DFT results

At the EV93 level, Mg1 S6 Se1 Zn6 (#160) ((0001) biaxial strain, ε = +1%) shows a calculated minimum direct band gap of 2.322 eV.

At the r2SCAN+D3(BJ) level, As1 Se1 (#15) (at a pressure of 4.5 GPa) shows a calculated minimum direct band gap of 0.924 eV.

At the rVV10 level, C<sub>26</sub>H<sub>16</sub>Te<sub>2</sub> (#13) shows a calculated minimum direct band gap of 2.129 eV.

Experiment gives InSe (P-6m2) a band gap of 1.31 eV (4 K, near-band-edge photoluminescence peak). According to HSE06+D3(BJ), epsilon-InSe has a calculated minimum direct band gap of 1.177 eV.

According to DD-RSH-CAM, H4 I1 In1 Na2 O4 (#129) has a calculated minimum direct band gap of 6.223 eV.

According to B3LYP, Hg2 Mg1 Te4 Zn1 (#25) (uniaxial [001] strain of -3%, laterally clamped) has a calculated minimum direct band gap of 1.530 eV.

At the DD-r2SCANH level, Mg1 S2 Zn1 (#115) ((001) biaxial strain, ε = -0.75%) shows a calculated minimum direct band gap of 4.587 eV.

At the HISS level, C<sub>8</sub>H<sub>7</sub>NTe<sub>2</sub> (#4) shows a calculated minimum direct band gap of 1.510 eV.

At the optB88-vdW level, C<sub>6</sub>H<sub>11</sub>NSe<sub>5</sub> (#1) shows a calculated minimum direct band gap of 1.502 eV.

At the B1WC level, Na3VTe4 (P-43m) (on the lattice of Ag3VTe4) shows a calculated minimum direct band gap of 1.916 eV.

At the MVS level, Cu1 Lu1 P2 Se6 (#163) shows a calculated minimum direct band gap of 1.354 eV.

In the lab, Al1 Ga2 N3 (alloy, P63mc) shows a band gap of 4.09 eV (film, photoluminescence peak). At the DFT (LDA) level, Al1 Ga2 N3 (#36) (-3% uniaxial strain parallel to [001]) shows a calculated minimum direct band gap of 2.811 eV.

According to DSH, C<sub>6</sub>H<sub>3</sub>Cl<sub>3</sub> (#15) ((001) biaxial strain, ε = -1.6%) has a calculated minimum direct band gap of 6.652 eV.

When Nb2O5 (orthorhombic, Pbam) is measured, the band gap is 3.5 eV. At the r2SCAN+rVV10 level, N-Nb<sub>2</sub>O<sub>5</sub> (#12) shows a calculated minimum direct band gap of 2.569 eV.

According to r2SCAN+D3(BJ), S3 Se2 Te1 Zr3 (#156) (remark: doubtful: the gap is so narrow that the bands may be crossed or inverted) has a calculated minimum direct band gap of 0.498 eV.

At the mTASK level, Br6 Ga1 Sc1 (#225) shows a calculated minimum direct band gap of 1.619 eV.